Simulation summary

Formula, Space group, Case, Theory, Remark, Result, experiment
MnCrB2, "P2/c, monoclinic", superlattice with a 2 + 2 repeat, HSE12, -, net magnetization 1.01 μB per atom, -
In2Ga2P2AsSb, C2, 1 + 1 superlattice, r2SCAN meta-GGA, -, computed energy gap 0.57 eV, -
AuIn2Sn2Sb, "P2/m, monoclinic", superlattice with a 1 + 1 repeat, DFT (PBEsol), -, electronic DOS in a window of about ±0.4 eV centered on the Fermi energy 0.411 states/eV per atom, -
La2Co2NiPt, "Pmma, orthorhombic", superlattice with a 1 + 1 repeat, TM, doubtful: it includes the strain energy of another functional's geometry, ΔH_f -0.21 eV/atom, -
SnPbO2, P4mm, 1 + 1 superlattice, r2SCAN+D3(BJ), -, mean atomic volume 18.5 Å^3/atom, -
CaMgSbI, -, "sheet, bilayer, parallel stacking, I over Sb", HSEsol, -, computed smallest direct gap 2.733 eV, -
MoCr5, Cmmm, -, r2SCAN meta-GGA, -, computed energy gap 0.00 eV, -
Sb3TeS, "P2/m, monoclinic", superlattice with a 1 + 1 repeat, DFT (PBEsol), -, ΔH_f -0.06 eV/atom, -
LaTaO4, "P2/c, monoclinic", -, MACE-MPA-0 (machine-learned potential), -, mean atomic volume 14.1 Å^3/atom, LaTaO4 (Cmc21): volume = 13.63 Å³/atom (diffraction)
Cs4Cd4P2BiSb, "P4mm, tetragonal", superlattice with a 1 + 1 repeat, HSE06 hybrid DFT, "doubtful: differences from other cells or methods may come from unequal k-meshes, smearings or other settings", computed energy gap 0.33 eV, -
LuBiO4, "C2/c, monoclinic", -, DFT (PBEsol), -, mean atomic volume 12.6 Å^3/atom, -
Cu2AuGaSe4, I-42m, -, r2SCAN meta-GGA, -, ΔH_f -0.31 eV/atom, -
NbVCr4, "F-43m, cubic", superlattice with a 1 + 1 repeat, DFT (PBEsol), -, mean atomic volume 12.8 Å^3/atom, -
PbAt2, -, "sheet, bilayer, one layer rotated by 180°, At over deeper-lying At", r2SCAN+rVV10, -, ionization potential 6.00 eV, -
Pd2Pt2CoNi, "P4mm, tetragonal", superlattice with a 1 + 1 repeat, HSE06 hybrid DFT, -, net magnetization 0.78 μB per atom, -
Co2NiPdSi4, "P1, triclinic", superlattice with a 2 + 2 repeat, LAK, doubtful: it includes the strain energy of another functional's geometry, ΔH_f -0.17 eV/atom, -
In2Ga2AsPSb2, "P2, monoclinic", superlattice with a 1 + 1 repeat, SevenNet-0 (machine-learned potential), -, ΔH_f -0.17 eV/atom, -
Cu2AlGaS4, "I-4, tetragonal", superlattice with a 1 + 1 repeat, HSE06 hybrid DFT, -, crystal density 3.884 g/cm3; mean NN distance 2.284 angstrom; cell length a 5.355 angstrom; lattice parameter c 10.50 angstrom; average nearest-neighbor distance around Ga (CN = 4) 2.290 angstrom; average nearest-neighbor distance around Al (CN = 4) 2.264 angstrom, -
LaRhPdSbAs, P4/nmm, -, r2SCAN meta-GGA, -, electronic DOS in a window of about ±0.4 eV centered on the Fermi energy 0.418 states/eV per atom, -
ZnSiSbAs, "C2, monoclinic", superlattice with a 3 + 3 repeat, r2SCAN meta-GGA, -, average electron effective mass 0.10 m_0, -
CoIrNiPtCu6, "P1, triclinic", superlattice with a 2 + 2 repeat, DFT (PBEsol), -, mean atomic volume 11.9 Å^3/atom, -
MoWN4, "P-6m2, hexagonal", superlattice with a 1 + 1 repeat, DFT (PBEsol), -, ΔH_f -0.53 eV/atom, -
HgIn2S4, "I-4, tetragonal", -, HSE06@PBE, -, computed energy gap 1.99 eV, "HgIn2S4 (spinel, Fd-3m): band gap = 2.0 eV (300 K, direct, optical)"
SrLiIn2Sn, "I4mm, tetragonal", -, r2SCAN+SOC, -, mean atomic volume 26.6 Å^3/atom, -
Ag2CuNi, "Cmm2, orthorhombic", superlattice with a 2 + 2 repeat, EAM (force field), -, mean atomic volume 14.7 Å^3/atom, -
CaAu3Ga, "I4mm, tetragonal", -, OFR2, -, electronic DOS in a window of about ±0.4 eV centered on the Fermi energy 0.383 states/eV per atom, -
Pt4CoNi, P4/nmm, 2 + 2 superlattice, PBEsol+DMFT, -, computed energy gap 0.00 eV, -
BaGaSnH, "P3m1, trigonal", -, HSE06 hybrid DFT, -, ΔH_f -0.58 eV/atom, -
TaNb3Co2Ni2, "I4mm, tetragonal", superlattice with a 1 + 1 repeat, r2SCAN+rVV10, -, ΔH_f -0.04 eV/atom, -
Heusler TiCo2Sn, -, -, r2SCAN meta-GGA, -, net magnetization 0.50 μB per atom, saturation moment per atom = 0.482 μB (at 4.2 or 5 K)
CaAu2Sn2, "C2/m, monoclinic", -, PET-MAD-S 1.6 (machine-learned potential), -, mean atomic volume 24.5 Å^3/atom, -
L10 VPt, -, -, SevenNet-l3i5 (machine-learned potential), -, mean atomic volume 14.3 Å^3/atom, volume = 14.08 Å³/atom (diffraction)